At the GGA-PBEsol level, ordered Hf0.4Zr0.4Ti0.2Se2 [R-3m] shows a D_calc of 7.374 g/cc, an average nearest-neighbour interatomic distance of 2.637 Å, a cell length a of 4.924 Å, a c lattice constant of 44.31 Å and an average Se-site bond length (first coordination sphere) of 2.904 Å.
According to GGA-PBE, GaAlN2 [P3m1] (P3m1 order with 12% unlike pairs) has a D_calc of 4.626 g/cc, an average nearest-neighbour interatomic distance of 1.926 Å, a cell length a of 3.173 Å and a c lattice constant of 20.54 Å.
At the GGA-PBE level, Cs2PbSnCl6 [P4/mmm] shows a D_calc of 3.628 g/cc, an average nearest-neighbour interatomic distance of 3.061 Å, a cell length a of 5.691 Å, a c lattice constant of 11.37 Å and a mean distance d_avg of the 2 nearest atoms from the Cl site of 2.844 Å.
Experimentally, KNi2Se2 (I4/mmm) has a = 3.91, c = 13.414 Å (tetragonal ThCr2Si2-type, powder, diffraction). At the GGA-PBE level, ThCr2Si2-type KNi2Se2 [I4/mmm] shows a D_calc of 5.076 g/cc, an average nearest-neighbour interatomic distance of 2.590 Å, a cell length a of 3.962 Å, a c lattice constant of 13.10 Å and a mean distance d_avg of the 8 nearest atoms from the K site of 3.413 Å.
According to GGA-PBEsol, GaNi3PbZn3 [Amm2] has a D_calc of 9.707 g/cc, an average nearest-neighbour interatomic distance of 2.506 Å, a cell length a of 4.207 Å, a cell length b of 5.536 Å, a c lattice constant of 9.537 Å and a mean distance d_avg of the 12 nearest atoms from the Pb site of 2.748 Å.
At the GGA-PBEsol level, GeSnO2 [P4mm] shows a D_calc of 6.039 g/cc, an average nearest-neighbour interatomic distance of 2.115 Å, a cell length a of 3.685 Å, a c lattice constant of 4.521 Å and a mean distance d_avg of the 4 nearest atoms from the Ge site of 2.084 Å.
Measurements on NiBi (P63/mmc) find a = 4.07, c = 5.35 Å (NiAs type). According to GGA-PBE, NiAs-type nickel bismuthide has a D_calc of 11.17 g/cc, an average nearest-neighbour interatomic distance of 2.687 Å, a cell length a of 4.183 Å, a c lattice constant of 5.250 Å and a mean distance d_avg of the 6 nearest atoms from the Bi site of 2.749 Å.
In the lab, Ir (Fm-3m) shows a density of 22.4 g/cm³ (298 K, rounded value). According to GGA-PBE, Ir [Im-3m] has a D_calc of 21.12 g/cc, an average nearest-neighbour interatomic distance of 2.698 Å, a cell length a of 3.115 Å and a shortest interatomic distance involving Ir of 2.698 Å.
According to GGA-PBE, Heusler InMnNi2 (-0.8% biaxial strain in the (001) plane) has a D_calc of 8.625 g/cc, an average nearest-neighbour interatomic distance of 2.619 Å, a shortest In–X distance (X in the first shell) of 2.619 Å, a longest In–X distance (X = first-shell neighbor) of 2.619 Å and an εzz (z normal to the (001) plane) of 1.448 %.
According to LDA, Ba3Si2 [P43212] has a D_calc of 4.957 g/cc, an average nearest-neighbour interatomic distance of 2.956 Å, a cell length a of 6.126 Å, a c lattice constant of 16.72 Å and an average Si-site bond length (first coordination sphere) of 2.413 Å.
At the GGA-PBE level, YAl5N6 [R32] shows a D_calc of 3.811 g/cc, an average nearest-neighbour interatomic distance of 1.935 Å, a cell length a of 5.927 Å, a c lattice constant of 13.23 Å and a mean distance d_avg of the 5 nearest atoms from the Y site of 2.237 Å.
According to r²SCAN, ordered LaAg2Mg0.5Cd0.5 [P4/mmm] has a D_calc of 7.471 g/cc, an average nearest-neighbour interatomic distance of 3.119 Å, a cell length a of 5.102 Å, a c lattice constant of 7.223 Å and a mean distance d_avg of the 8 nearest atoms from the Cd site of 3.139 Å.
According to GGA-PBEsol, HfPtSi [F-43m] has a D_calc of 12.13 g/cc, an average nearest-neighbour interatomic distance of 2.614 Å, a cell length a of 6.036 Å and a mean distance d_avg of the 8 nearest atoms from the Pt site of 2.614 Å.
At the GGA-PBE level, Li6O5Pb [I4mm] shows a D_calc of 4.427 g/cc, an average nearest-neighbour interatomic distance of 1.972 Å, a cell length a of 7.030 Å, a c lattice constant of 4.992 Å and an average Li-site bond length (first coordination sphere) of 2.131 Å.
At the GGA-PBE level, Sr7CaHf8O24 [Pm-3m] shows a D_calc of 7.244 g/cc, an average nearest-neighbour interatomic distance of 2.237 Å, a cell length a of 8.268 Å and a mean distance d_avg of the 6 nearest atoms from the Hf site of 2.067 Å.
According to PBE+D3(BJ), ordered PtS0.75Se0.75Te0.5 [Pm] has a D_calc of 9.205 g/cc, an average nearest-neighbour interatomic distance of 2.448 Å, a cell length a of 7.036 Å, a cell length b of 3.744 Å, a c lattice constant of 9.374 Å and a β (conventional cell) of 90.97 deg.
At the GGA-PBEsol level, ordered Zn0.5Cd0.5S0.5Se0.5 [R3m] shows a D_calc of 5.087 g/cc, an average nearest-neighbour interatomic distance of 2.400 Å, a cell length a of 4.052 Å, a c lattice constant of 19.89 Å and a mean distance d_avg of the 4 nearest atoms from the Zn site of 2.429 Å.
Experiment gives AlNaO4Si (nephelite, P63) a density of 2.619 g/cm³ (294 K). At the GGA-PBE level, AlNaO4Si [P6_3] shows a D_calc of 2.329 g/cc, an average nearest-neighbour interatomic distance of 1.762 Å, a cell length a of 5.124 Å, a c lattice constant of 8.911 Å and a mean distance d_avg of the 9 nearest atoms from the Na site of 2.856 Å.
At the GGA-PBEsol level, Mg4SeTe3 [P-6m2] shows a D_calc of 4.763 g/cc, an average nearest-neighbour interatomic distance of 2.888 Å, a cell length a of 4.089 Å, a c lattice constant of 13.46 Å and a mean distance d_avg of the 8 nearest atoms from the Mg site of 3.016 Å.
As measured, Si (Cmcm) has a density of 2.163 g/cm³ (Si24) and a = 3.815, b = 10.684, c = 12.628 Å (single crystal, 100 K, single-crystal X-ray diffraction, on the paper's own axes). According to GGA-PBEsol, open-framework silicon (Si24) has a D_calc of 2.162 g/cc, an average nearest-neighbour interatomic distance of 2.339 Å, a cell length a of 3.825 Å, a cell length b of 10.69 Å, a c lattice constant of 12.65 Å and a shortest interatomic distance involving Si of 2.335 Å.
As measured, In (face-centred tetragonal, I4/mmm) has a density of 7.29 g/cm³ (293 K, X-ray diffraction). At the GGA-PBE level, indium [C2/m] shows a D_calc of 6.914 g/cc, an average nearest-neighbour interatomic distance of 3.128 Å, a cell length a of 3.237 Å, a cell length b of 5.701 Å, a c lattice constant of 3.128 Å and a β (conventional cell) of 107.2 deg.
According to PBE+D3(BJ), Nb2S2SeTe [P3m1] has a D_calc of 6.035 g/cc, an average nearest-neighbour interatomic distance of 2.539 Å, a cell length a of 3.406 Å, a c lattice constant of 12.50 Å and a mean distance d_avg of the 6 nearest atoms from the Nb site of 2.579 Å.
According to GGA-PBEsol, Al7BP8 [R3m] has a D_calc of 2.394 g/cc, an average nearest-neighbour interatomic distance of 2.290 Å, a cell length a of 3.790 Å, a c lattice constant of 74.84 Å and a mean distance d_avg of the 4 nearest atoms from the B site of 2.193 Å.
At the GGA-PBEsol level, Cl6LuSm [P-6] shows a D_calc of 4.835 g/cc, an average nearest-neighbour interatomic distance of 2.774 Å, a cell length a of 7.295 Å, a c lattice constant of 4.008 Å and a mean distance d_avg of the 9 nearest atoms from the Sm site of 2.843 Å.